Computed values

compound & space group & case & experiment & method & volume [A^3/atom] \\
\hline
In2GaAlN4 & P3m1 & at 9 GPa & - & GFN1-xTB (tight binding) & 13.7 \\
4H-SiC & P63mc & +0.8% uniaxial strain along [1-100] & unstrained SiC (24-layer polytype, R3m): volume 10.37 Å³/atom (diffraction) & CHGNet 0.3.0 (machine-learned potential) & 10.5 \\
tetragonal CGe$_4$ & I$\bar{4}$m2 & - & - & PET-OMat-S (machine-learned potential) & 18.5 \\
rhombohedral GaInS$_2$ & R3m & - & - & PET-MAD-S 1.6+D3(BJ) (machine-learned potential) & 23.7 \\
MgScSe2I & I-4m2 & - & - & PET-OMAD-S (machine-learned potential) & 28.8 \\
cubic Cd$_3$Y & Fm$\bar{3}$m & under an applied pressure of 1 GPa & Cd3Y (Fm-3m) at ambient pressure: volume 25.45 Å³/atom (diffraction) & optB88-vdW & 23.1 \\
hexagonal Co$_2$In$_9$K & P6/mmm & +1.5% biaxial strain parallel to (10$\bar{1}$0) & unstrained Co2In9K (P6/mmm): volume 23.63 Å³/atom (293 K, diffraction) & GGA-PBEsol & 23.2 \\
monoclinic O$_8$SiSn$_3$ & C2/m & - & - & rigid-ion Morse (force field) & 11.0 \\
wurtzite gallium nitride & P6$_3$mc & - & volume 11.52 Å³/atom (diffraction) & PW91 & 11.8 \\
trigonal CoIrMo$_2$ & P3m1 & +0.5% biaxial strain parallel to (0001) & - & GGA-PBEsol & 14.0 \\
trigonal Mo$_2$S$_7$SeW$_2$ & P3m1 & under an applied pressure of 1 GPa & - & PET-OMat-S+D3(BJ) (machine-learned potential) & 17.5 \\
tetragonal carbon dioxide (CO$_2$) & P4$_2$/mnm & - & CO2 (Pa-3): volume 14.82 Å³/atom (150 K, diffraction) & DFT-LDA & 8.2 \\
hexagonal C$_2$HgPbTi$_4$ & P$\bar{6}$m2 & -0.5% biaxial strain parallel to (11$\bar{2}$0) & - & GGA-PBEsol & 14.7 \\
hexagonal AgAuIn$_2$Sn$_2$ & P$\bar{6}$m2 & - & - & GGA-PBEsol & 23.4 \\
cubic CrLiRu$_2$ & Fm$\bar{3}$m & +1% biaxial strain parallel to (001) & - & GGA-PBEsol & 12.1 \\
fluorite-type lutetium dihydride & Fm$\bar{3}$m & - & volume 10.62 Å³/atom (diffraction) & PET-MAD-S 1.6 (machine-learned potential) & 10.3 \\
tetragonal BaO$_6$SrZr$_2$ & P4/mmm & +1.2% biaxial strain parallel to (001) & - & GGA-PBEsol & 14.6 \\
Sr2ZnTeO6 & C2/m & -0.75% biaxial strain in the (001) plane & - & GGA-PBEsol & 12.5 \\
monoclinic Ba$_2$LaO$_6$Sb & C2/m & - & - & GGA-PBE & 16.5 \\
ScCrO3 & P4mm & at 3 GPa & - & GGA-PBEsol & 10.8 \\
tetragonal CoGeRuSi & P4mm & - & - & SevenNet-0 (machine-learned potential) & 12.4 \\
rhombohedral thallium arsenic selenide (Tl$_3$AsSe$_3$) & R3m & - & volume 28.50 Å³/atom (diffraction) & SevenNet-l3i5 (machine-learned potential) & 31.7 \\
tetragonal GeO$_4$Si & I$\bar{4}$ & +1.5% biaxial strain parallel to (001) & - & r2SCAN meta-GGA & 15.6 \\
tetragonal potassium tetrafluorogallate (KGaF$_4$) & I$\bar{4}$m2 & - & KGaF4 (Pnma): volume 14.56 Å³/atom (diffraction) & revPBE & 18.7 \\